Computed values

Calculations on ordered Sc₀.₂₅Ga₀.₂₅Al₀.₅N (space group P3m1) with PBE (remark: doubtful) yield a hole mass (harmonic mean over directions) of 0.936 m_e.
Calculations on AlIn₂PAs₂ (space group Cm) (+1.6% uniaxial strain parallel to [010]) with vdW-DF yield a hole mass (harmonic mean over directions) of 0.178 m_e.
Calculations on ScGaN2 (space group Cm) with RPBE (remark: doubtful) yield a hole mass (harmonic mean over directions) of 0.789 m_e.
With PBE, we obtain for lanthanum tantalate (space group P4̄m2) a hole mass (harmonic mean over directions) of 3.127 m_e.
With PBEsol, we obtain for HfTi3O8 (space group Immm) (+1.5% biaxial strain in the (001) plane) a hole mass (harmonic mean over directions) of 2.288 m_e, an energy relative to the unstrained cell of 8.658 meV/atom and a mean in-plane stress, positive in tension of 8.651 GPa.
Calculations on Na2Zn2CSe (space group P4mm) (+2.4% uniaxial strain along [001]) with PBEsol yield a hole mass (harmonic mean over directions) of 0.778 m_e, an energy relative to the unstrained cell of 0.463 meV/atom and a uniaxial stress, positive in tension of 0.791 GPa.
Calculations on yttrium niobate (space group P4̄m2) (under 12 GPa) with PBEsol (remark: doubtful) yield a hole mass (harmonic mean over directions) of 1.349 m_e.
With r2SCAN, we obtain for ordered Sc₀.₅Al₀.₅N (space group P4/mmm) ((110)-plane biaxial strain: +1.6%) a hole mass (harmonic mean over directions) of 0.329 m_e, an energy relative to the unstrained cell of 6.729 meV/atom and a mean in-plane stress, positive in tension of 6.794 GPa.
With r2SCAN, we obtain for VCaAsO₆ (space group Cm) ((001)-plane biaxial strain: -0.5%) (remark: doubtful) a hole mass (harmonic mean over directions) of 6.226 m_e.
Calculations on GaNaSiO₄ (space group I2₁2₁2₁) (under 3 GPa) with r2SCAN yield a hole mass (harmonic mean over directions) of 3.360 m_e.
Calculations on cubic calcium titanate with r2SCAN yield a hole mass (harmonic mean over directions) of 1.152 m_e.
Calculations on YScO3 (space group Pnma) (+4.5% biaxial strain in the (001) plane) with PBE yield a hole mass (harmonic mean over directions) of 1.154 m_e, an energy relative to the unstrained cell of 41.23 meV/atom and a mean in-plane stress, positive in tension of 11.20 GPa.
Calculations on LaLuAl2O6 (space group Pmma) (-3.6% biaxial strain in the (010) plane) with PBE+D3(BJ) (remark: doubtful) yield a hole mass (harmonic mean over directions) of 1.354 m_e.
Calculations on Ga₂CdZn₂GeO₈ (space group Cm) (-0.5% uniaxial strain parallel to [010]) with WC yield a hole mass (harmonic mean over directions) of 2.188 m_e.
Calculations on ordered Mg₀.₂₅Zn₀.₇₅O (space group Pm) (applied [100]–[001] shear of +4.5%) with PBE+D3 yield a hole mass (harmonic mean over directions) of 0.652 m_e.
With LDA, we obtain for WMoSe2Te2 (space group P3m1) (+0.75% uniaxial strain along [11-20]) a hole mass (harmonic mean over directions) of 1.071 m_e.
Calculations on ordered GeS₀.₂₅Se₀.₇₅ (space group Pm) (-1% uniaxial strain parallel to [010]) with PBE (remark: doubtful) yield a hole mass (harmonic mean over directions) of 0.499 m_e.
Calculations on Sc2InAl3Mg3O12 (space group Cm) with PBEsol (remark: doubtful) yield a hole mass (harmonic mean over directions) of 2.390 m_e.
Calculations on Sr2HfPbO6 (space group Fm-3m) with RPBE yield a hole mass (harmonic mean over directions) of 1.286 m_e.
In experiments on Bi2Mg2Ca (P-3m1), the hole mass is 0.46 m_e (single crystal, density-of-states mass from room-temperature Seebeck and Hall data). With PBE, we obtain for Bi₂Mg₂Ca (space group P3̄m1) a hole mass (harmonic mean over directions) of 0.082 m_e.
With PBE, we obtain for HfGeSi₂O₈ (space group Pm) a hole mass (harmonic mean over directions) of 1.663 m_e.
Calculations on an isolated sheet of hafnium disulfide (isotropic in-plane strain of +1.5%) with MS2 yield a hole mass (harmonic mean over directions) of 0.276 m_e, an energy relative to the unstrained cell of 4.615 meV/atom and a mean in-plane stress, positive in tension of 1.442 N/m.
Calculations on AlB₃N₄ (space group R3m) (under 3 GPa) with PBE (remark: doubtful) yield a hole mass (harmonic mean over directions) of 0.920 m_e.
With PBE, we obtain for VAlCd₄O₈ (space group P2/m) a hole mass (harmonic mean over directions) of 0.716 m_e.
With PBEsol, we obtain for Ba2BiTaO6 (space group C2/m) (remark: doubtful) a hole mass (harmonic mean over directions) of 0.421 m_e.
Calculations on ordered Sn₀.₂Si₀.₈C (space group R3m) ((101̄0)-plane biaxial strain: +1%) with GFN1-xTB (tight binding) yield a hole mass (harmonic mean over directions) of 1.006 m_e, an energy relative to the unstrained cell of 3.081 meV/atom and a mean in-plane stress, positive in tension of 4.179 GPa.
With PBEsol, we obtain for LiSbSe₂ (space group R3̄m) a hole mass (harmonic mean over directions) of 0.700 m_e, a shear modulus (Hill average) of 26.40 GPa, a Young's modulus (Hill average) of 65.80 GPa, an elastic constant C11 of 90.28 GPa and an elastic constant C12 of 26.94 GPa.
Calculations on ordered Ge₀.₂Si₀.₈ (space group R3m) ((101̄0)-plane biaxial strain: -1%) with PBEsol yield a hole mass (harmonic mean over directions) of 0.196 m_e, an energy relative to the unstrained cell of 2.617 meV/atom and a mean in-plane stress, positive in tension of -2.015 GPa.
Calculations on YGaN2 (space group R-3m) (on the lattice of ScGaN2) with PBEsol yield a hole mass (harmonic mean over directions) of 0.694 m_e.
Calculations on Cd₂MgSe₃ (space group P2₁) (-1% uniaxial strain parallel to [010]) with vdW-DF yield a hole mass (harmonic mean over directions) of 0.378 m_e.
Calculations on Pb4S3Se (space group Imm2) with rev-vdW-DF2 (remark: doubtful) yield a hole mass (harmonic mean over directions) of 0.200 m_e.
Calculations on Mg₆SeTe₅ (space group P3̄m1) with PBE yield a hole mass (harmonic mean over directions) of 0.333 m_e.